Calculated properties

Calculations on the C2 Nb1 Ta1 (112̄0) surface (P6̄m2) (7.4-Å-thick slab) with DFT-PBEsol yield a work function φ of 4.14 eV. Calculations on YTaO4 (P21) with SevenNet-0 (machine-learned potential) yield a mean atomic volume of 12.3 Å3/atom. Measurements on YTaO4 (P2/c) find a volume of 12.21 Å³/atom (diffraction). Calculations on Al1 Co2 Fe3 (P4/mmm) with EAM (force field) yield a mean atomic volume of 12.1 Å3/atom. With DFT-HSE06, we obtain for post-perovskite calcium iridate (remark: doubtful) a maximum local spin moment of 0.481 Bohr magnetons. With SevenNet-l3i5 (machine-learned potential), we obtain for As substituting for O in beta-TaNO (P2₁/c) (1 out of 8) a substitution energy E_sub of 7.80 eV. With DFT-PBE, we obtain for the Cu2 Rh1 (001) surface (I4/mmm) (10.9-Å-thick slab) a mean NN distance of 2.584 Å, a z_max − z_min of the slab's atomic positions of 9.032 Å and a shortest interatomic distance of 2.547 Å. Calculations on the β-disodium disulfide (112̄0) surface (P6₃/mmc) (11.1-Å-thick slab) with DFT-PBEsol yield a mean NN distance of 2.466 Å, a z_max − z_min of the slab's atomic positions of 8.828 Å and a shortest interatomic distance of 2.159 Å. Calculations on Al8 Cu1 Pt3 Ta4 (Immm) with PET-OMat-S (machine-learned potential) yield a highest Gamma-point phonon wavenumber of the calculated cell of 315.6 cm⁻¹. Calculations on the Ba1 Bi1 La1 (010) surface (Imm2) (5.2-Å-thick slab) with PET-OMAD-S (machine-learned potential) yield a surface energy γ of 0.34 J m⁻². With DFT-HSE06, we obtain for a slab cut parallel to the (110) plane of lead sulphide (PbS) (~8 Å thick, outermost Pb replaced by Ge) a calculated smallest direct gap of 1.512 eV. With PBE+D3(BJ), we obtain for 4H-SnS2 (P63mc) a unit-cell parameter a of 3.668 Å, a c-axis length of 11.65 Å, a density of 4.472 g/cm3, a mean NN distance of 2.583 Å and an average spacing between adjacent layers of 5.825 Å. Measurements on SnS2 (P63mc) find a = 3.65, c = 11.8 Å (berndtite-4H). Measurements on SnS2 (berndtite, P-3m1) find a density of 4.5 g/cm³ (synthetic). With DFT-PBE, we obtain for the Cr2 N2 Nb1 W1 (100) surface (P4/nmm) (7.5-Å-thick slab) (remark: doubtful) a surface energy γ of 2.95 J m⁻². With rVV10, we obtain for a free-standing 2D crystal of Bi3 Se4 (R3̄m) (2-layer stack) a calculated electronic band gap of 0.00 eV. Calculations on Hg2 K3 Sb3 Zn1 (R32) with PBE+D3(BJ) yield a near-Fermi-level density of states (DOS, window half-width ≈ 0.4 eV) of 0.057 states/eV per atom. With DFT-HSE06, we obtain for the Mg3 O4 Zn1 (112̄0) surface (R3̄m) (6.0-Å-thick slab) an electron affinity χ of 2.87 eV. Calculations on Li substituting for Mg in a sheet of magnesium diiodide (MgI₂) (1 out of 12) with DFT-PBEsol yield a work function φ of 6.35 eV. Calculations on S (P3221) with PBE+D3(BJ) (remark: doubtful) yield a calculated electronic band gap of 1.69 eV. Experimentally, S (orthorhombic, Fddd) has a band gap of 2.6 eV. With SevenNet-l3i5 (machine-learned potential), we obtain for MgSiO3 (C2/m) a mean atomic volume of 10.3 Å3/atom. Experiment gives MgSiO3 (Pbca) a volume of 10.42 Å³/atom (diffraction). With HSEsol, we obtain for a slab cut parallel to the (001) plane of thorium digermanide (ThGe₂) (thickness: approx. 10 Å) a calculated electronic band gap of 0.00 eV. With optB88-vdW, we obtain for Pt2 S1 Se3 (P2/m) a near-Fermi-level density of states (DOS, window half-width ≈ 0.4 eV) of 0.223 states/eV per atom. Calculations on InBNAs (P3m1) with DFT-PBEsol yield a calculated E_LUMO − E_HOMO of 0.000 eV. With DFT (LDA), we obtain for the Mo1 Si4 W1 (100) surface (C2/m) (7.8-Å-thick slab) a near-Fermi-level density of states (DOS, window half-width ≈ 0.2 eV) of 0.561 states/eV per atom. Calculations on the CuPt-ordered InGaP₂ (112̄0) surface (R3m) (6.0-Å-thick slab) with DFT-r2SCAN yield a surface energy γ of 0.80 J m⁻². Calculations on the cubic barium difluoride (111) surface (Fm3̄m) (14.5-Å-thick slab) with DFT-r2SCAN (remark: doubtful: it includes the strain energy of another functional's geometry) yield a surface energy γ of 0.35 J m⁻². In the lab, it shows a surface energy of 0.28 J/m² (single crystal, (111) face, low temperature, cleavage).